First-principles data

[revPBE] ordered Ba0.5Ca0.5HfO3 (space group P4/mmm), P = 5 GPa: mean electron mass = 0.49 m_e
[MS2] Mo (space group Im-3m): density of states within about 0.2 eV of the Fermi level = 0.584 states/eV per atom, mean Fermi velocity = 8.136 10⁵ m/s, shear modulus (Hill average) = 133.1 GPa, Young's modulus (Hill average) = 344.4 GPa, elastic constant C11 = 497.1 GPa, elastic constant C12 = 168.2 GPa; vs observed: shear modulus = 120 GPa (polycrystal, arc-cast), Young's modulus = 320 GPa (bcc), C11 = 460 GPa (bcc), C12 = 176 GPa (bcc)
[PBEsol] 24R-ZnS, uniaxial strain ε = +2% along [0001]: hole mass (harmonic mean over directions) = 0.406 m_e, energy relative to the unstrained cell = 2.718 meV/atom, uniaxial stress, positive in tension = 2.436 GPa; vs observed: unstrained ZnS (phase not stated): hole mass = 0.58 m_e (300 K, zincblende and wurtzite not distinguished)
[PBE] HfSnSSe3, isolated sheet, using the HfTiSSe3 cell parameters: density of states within about 0.2 eV of the Fermi level = 0.179 states/eV per atom
[WC] Fe3Co2Ni (space group P4/mmm): density of states within about 0.2 eV of the Fermi level = 1.069 states/eV per atom, spin polarisation near the Fermi level = -71.81 %, largest spin moment on one atom = 2.774 μB
[r²SCAN] BiPd (space group P63/mmc): energy of formation = -0.30 eV/atom
[PBE] In3AlP4 (space group R3m) (remark: doubtful: it includes the strain energy of another functional's geometry): energy of formation = -0.33 eV/atom
[rigid-ion Morse (force field)] BaFe2TiO6 (space group R3): shear modulus (Hill average) = 66.37 GPa, Young's modulus (Hill average) = 174.0 GPa, elastic constant C11 = 277.2 GPa, elastic constant C12 = 113.5 GPa, elastic constant C13 = 85.12 GPa, elastic constant C33 = 259.6 GPa
[PET-OMat-S (machine-learned potential)] Ta2MoCo9 (space group R-3m), uniaxial strain ε = +0.8% along [0001]: volume = 11.9 Å³/atom
[mBJ] Sn3Si2GeS12 (space group P1) (remark: doubtful): hole mass (harmonic mean over directions) = 2.586 m_e
[PBE] tetragonal GeO2: volume = 9.8 Å³/atom; vs observed: volume = 9.26 Å³/atom (diffraction)
[RPBE] MgSiNSb (space group P3m1), uniaxial strain ε = +2% along [0001]: lowest optical phonon at the zone centre (negative if imaginary) = 116.3 cm⁻¹
[PBE] ordered Ga0.6Al0.4Sb (space group I-4m2): volume = 30.1 Å³/atom
[PBEsol] FeNiP2Br2 (space group Pm), -1.2% biaxial strain in the (001) plane: volume = 16.4 Å³/atom
[HSE06@PBE] ordered PbS0.5Te0.5 (space group C2/m): computed smallest direct gap = 1.646 eV
[PBE0@PBE] orthorhombic BaI2 (space group Pnma), +1.5% biaxial strain in the (001) plane: computed smallest direct gap = 5.237 eV